DFT results

inverse perovskite La3InN | r²SCAN | electrical resistivity of a square nanowire 8 nm wide at 300 K (r2SCAN): 58.1 micro-ohm cm
half-Heusler ZrNiBi | PBEsol, at 300 K with vibrations | V(300 K) from PBEsol including phonons: 20.04 Å^3/atom
3R-zirconium dichloride | r2SCAN+rVV10 | lowest optic-mode frequency ω_opt,min: 199 cm^-1 | maximum phonon frequency ω_max at Γ (with NAC): 351 cm^-1
K2Cd(SeO4)2·2H2O [P-1] | HSE | computed band gap: 5.27 eV
Li5Pt2P2 [R-3m] | the learned potential PET-MAD, at its own relaxed structure and not DFT's | V0 (MLIP-relaxed structure): 14.68 Å^3/atom | MLIP formation energy (MLIP-relaxed structures): -0.710 eV/atom | machine-learned force field energy above the hull of competing phases at MLFF-optimised geometries: 90 meV/atom
As3PS6 [P1] | HSE | computed band gap: 2.36 eV
TlAsSe2 [Cm] | r²SCAN | atomic volume: 27.0 Å^3/atom; vs experiment: TlAsSe2 (P21/c): volume = 27.29 Å³/atom (293 K, diffraction)
NbNi6Sb [P-6m2] | phonons alone in PBEsol, at 300 K | electron mean free path λ (300 K): 5.1 nm
CsRbCl2 [P4/mmm] | r2SCAN+rVV10 | mass per unit volume: 3.79 g/cm³ | energy relative to competing phases: 5 meV/atom | cohesive energy (E_coh): 3.36 eV/atom
AgGaSiSe4 [Pc] | r²SCAN | mass per unit volume: 4.90 g/cm³ | energy relative to competing phases: 14 meV/atom | cohesive energy (E_coh): 3.45 eV/atom; vs experiment: AgGaSiSe4 (orthorhombic): density = 5.003 g/cm³ (180 K, calculated from X-ray cell)
cotunnite-type calcium hydride | DD-r2SCANH | computed band gap: 5.07 eV
RaSrPt2 [P-6m2] | r²SCAN | computed band gap: 0.00 eV
Li2CuAl3 [P6_3/mmc] | r2SCAN, from the optical spectrum | Drude plasma frequency: 4.58 eV
Tl2GeCl4 [Aea2] | r2SCAN+rVV10 | mass per unit volume: 5.02 g/cm³ | energy relative to competing phases: 33 meV/atom | cohesive energy (E_coh): 3.10 eV/atom
LiCePd6 [Fm-3m] | PBEsol with the coupling to phonons | electronic specific heat coefficient γ: 16.40 mJ/(mol K²)
ZrNb3 [Cmcm] | r²SCAN | atomic volume: 19.1 Å^3/atom
Li3Cu2In5O10 [R3m] | HSE | computed minimum direct band gap: 1.53 eV
calcium hydride bromide [P4/nmm] | r²SCAN | high-frequency dielectric constant ε∞ (r2SCAN): 3.74
Si4O5(PO4)2 [P-1] | HSE | computed minimum direct band gap: 7.46 eV
K2Cd2O3 [P2_1/c] | HSE | computed band gap: 1.93 eV
Ga2SnO4 [Ama2] | r²SCAN | mass per unit volume: 5.13 g/cm³ | energy relative to competing phases: 69 meV/atom | cohesive energy (E_coh): 4.72 eV/atom
Na2ZnGeO4 [Pc] | r2SCAN+rVV10 | mass per unit volume: 3.94 g/cm³ | energy relative to competing phases: -17 meV/atom | cohesive energy (E_coh): 4.34 eV/atom
AcPO4 [I4_1/a] | HSE | computed band gap: 7.41 eV
tin selenide [P2_13] | r²SCAN | mass per unit volume: 5.72 g/cm³ | energy relative to competing phases: 43 meV/atom | cohesive energy (E_coh): 3.31 eV/atom; vs experiment: SnSe (Pnma): cohesive energy = 619 kJ/mol (heats of formation); SnSe (orthorhombic, Pnma): density = 6.179 g/cm³ (300 K)